Crystal; Space group; System; expt.; Theory; Remark; Result
ZrTi2W; P4/mmm; -; -; MS1; -; volume per atom 18.0 Å³/atom
C₁₂H₁₂N₂Te₂; P1̄; at a pressure of 6 GPa; -; r2SCAN+D3(BJ); -; "unit cell dimension a 6.335 Å; length of lattice vector b 6.717 Å; c lattice constant 7.214 Å; mass per unit volume 2.925 g/cm^3; mean distance to the closest neighbouring atom 1.211 Å; minimum first-shell distance around N 1.331 Å"
Pb₄N₂HBr; R3̄m; -; -; DFT-PBEsol; -; enthalpy of formation 0.21 eV/atom
TiFe₂Zn; P4/mmm; at the lattice parameters of TiFe₂Cd; -; DFT-PBEsol; doubtful; bulk elastic modulus 57 GPa
Se₇O₆F₃₀; R3̄; -; -; DFT-r2SCAN; -; average electron effective mass 1.79 m_e
Cs₂KHfOF₅; I4mm; -; -; DD-r2SCANH; -; computed Eg^dir 8.772 eV
C₁₂H₁₂N₂Se₂; P1̄; at a pressure of 3 GPa; -; HSE06+D3; -; "unit cell dimension a 6.420 Å; length of lattice vector b 6.965 Å; c lattice constant 7.142 Å; mass per unit volume 2.195 g/cm^3; mean distance to the closest neighbouring atom 1.197 Å; mean radius of the first coordination shell around the selenium site 1.896 Å"
Sc3Ga2N5; I-4m2; -3.6% biaxial strain in the (001) plane, other dimensions held; -; SCAN+rVV10; -; computed Eg^dir 2.225 eV
Cs₂GaInI₆; P4/mmm; -; -; DFT-PBEsol; -; enthalpy of formation -1.08 eV/atom
Cd₂ZnWO₆; P2₁/c; -; -; DFT-HSE06; -; "minimum first-shell distance around Cd 2.248 Å; maximum distance from Cd to its first-shell neighbors 2.790 Å"
AgCd2GaS4; Pmn21; -1.2% uniaxial strain along [001]; unstrained AgCd2GaS4 (Pmn21): volume = 23.30 Å³/atom (293 K, diffraction); DFT-PBEsol; -; volume per atom 22.8 Å³/atom
ScTiTaO₆; P3̄1c; -; -; DFT-r2SCAN; -; bulk elastic modulus 188 GPa